Calculated properties

With r2SCAN+D3(BJ)-ATM, we obtain for Zr3As2O3 in Cmcm a calculated bandgap energy of 0.41 eV. Calculations on AgCuCdSiSe4 in I-4 (+3.6% uniaxial strain along [110]) with SevenNet-0 (machine-learned potential) yield a V/N of 24.9 Å^3/atom. With r2SCAN+rVV10, we obtain for V2Co3Ni in Cmmm a density of states within about 0.2 eV of the Fermi energy of 1.114 states/eV per atom. Calculations on MgHfSiO5 in Cc (pressurized to 8 GPa) with PBEsol yield a V/N of 11.4 Å^3/atom. As measured, SrC2 (I4/mmm) has a volume of 19.09 Å³/atom (diffraction). With r2SCAN-L, we obtain for SrC2 in C2/m a V/N of 19.1 Å^3/atom. Calculations on CaPS3 in R-3 with rVV10 yield a formation energy of -1.16 eV/atom. Calculations on FrBaF3 in R3c with PET-MAD-S 1.6 (machine-learned potential) yield an incompressibility of 32 GPa. With r2SCAN, we obtain for V3B4 in Immm (+1% uniaxial strain along [100]) (remark: without LO-TO splitting) a maximum zone-center phonon frequency (no LO-TO splitting) of 907 1/cm. With PBEsol, we obtain for VPd in Pmma (remark: without LO-TO splitting) a maximum zone-center phonon frequency (no LO-TO splitting) of 245 1/cm. With HSE06, we obtain for ZnFeSb in P4/nmm (remark: doubtful: a missing or small moment may come from starting with too little spin, or none) a density of states within about 0.2 eV of the Fermi energy of 0.351 states/eV per atom. Calculations on Sc4Se4TeS in C2/m with PBEsol yield a longitudinal sound speed in the polycrystalline material of 4.519 km/s, a transverse wave speed c_T in a polycrystalline solid of 2.680 km/s and an elastic Debye temperature θ_D of 306.3 K. Calculations on ScMg6Y in P4/mmm with HSE06 yield a V/N of 24.2 Å^3/atom. With MACE-MPA-0 (machine-learned potential), we obtain for NaBiHf2O6 in Imm2 (-2% uniaxial strain along [001]) a strain-induced change in total energy of 2.788 meV/atom and a uniaxial tensile stress (negative in compression) of -3.284 GPa. Calculations on PbSi7C8 in F-43m with mBJ yield an electron effective mass m* of 0.43 m_0. With r2SCAN, we obtain for TiCoNi in Imma (remark: doubtful: the cell and its end members may not have kept one structure) an alloy formation enthalpy from the Fd-3m parent compounds TiCo2 and TiNi2 of -31.57 meV/atom. Calculations on BaSb2Al2O7 in R32 (-2.4% uniaxial strain along [11-20]) with TPSSh yield a calculated smallest valence-to-conduction band gap at the same k-point of 4.331 eV. Calculations on CuTl2PSe2 in I-4m2 with r2SCAN+D3(BJ)-ATM yield a formation energy of -0.13 eV/atom. With PET-OMat-S (machine-learned potential), we obtain for NiRhCu8 in P2/m a formation energy of 0.01 eV/atom. With PET-MAD-S 1.6 (machine-learned potential), we obtain for Mg4ZnS2Te3 in R3m an elastic stiffness coefficient c44 of 16.27 GPa, a Poisson's ratio (Voigt–Reuss–Hill average) of 0.315, a longitudinal sound speed in the polycrystalline material of 4.399 km/s, a transverse wave speed c_T in a polycrystalline solid of 2.288 km/s and an elastic Debye temperature θ_D of 251.2 K. With PBEsol, we obtain for V2Ta in P-3m1 (constrained to the V2W lattice) a density of states within about 0.2 eV of the Fermi energy of 1.473 states/eV per atom, an average v_F of 3.121 10⁵ m/s, a direction-averaged Drude plasma frequency of 6.889 eV, a basal-plane Drude plasma energy ħω_p of 6.657 eV, a ħω_p,c of 7.330 eV and a directionally averaged resistivity–mean free path product of 4.549 10⁻¹⁶ Ω m². With PBEsol, we obtain for ScGa2Al2N5 in R3m (-1% (0001) biaxial strain) a V/N of 11.4 Å^3/atom. Experimentally, TeO2 (P41212) has a refractive index of 2.26 (at 633 nm). Experimentally, TeO2 (alpha, tetragonal paratellurite, P41212) has an electronic permittivity of 5.38 (single crystal, along c, 300 K, FT-IR reflectance). Calculations on TeO2 in Fdd2 with PBEsol yield a lowest zone-center optical phonon frequency (negative if imaginary) of 138.8 1/cm, a mean clamped-ion dielectric constant of 5.062 and an orientationally averaged refractive index in the long-wavelength limit of 2.250. Calculations on Cs2SiS3 in C2/m (-2.25% uniaxial deformation along [010]) with PBEsol yield a low-frequency dielectric constant of 8.1. With HSE06, we obtain for AuZn2 in C2/m a V/N of 15.7 Å^3/atom.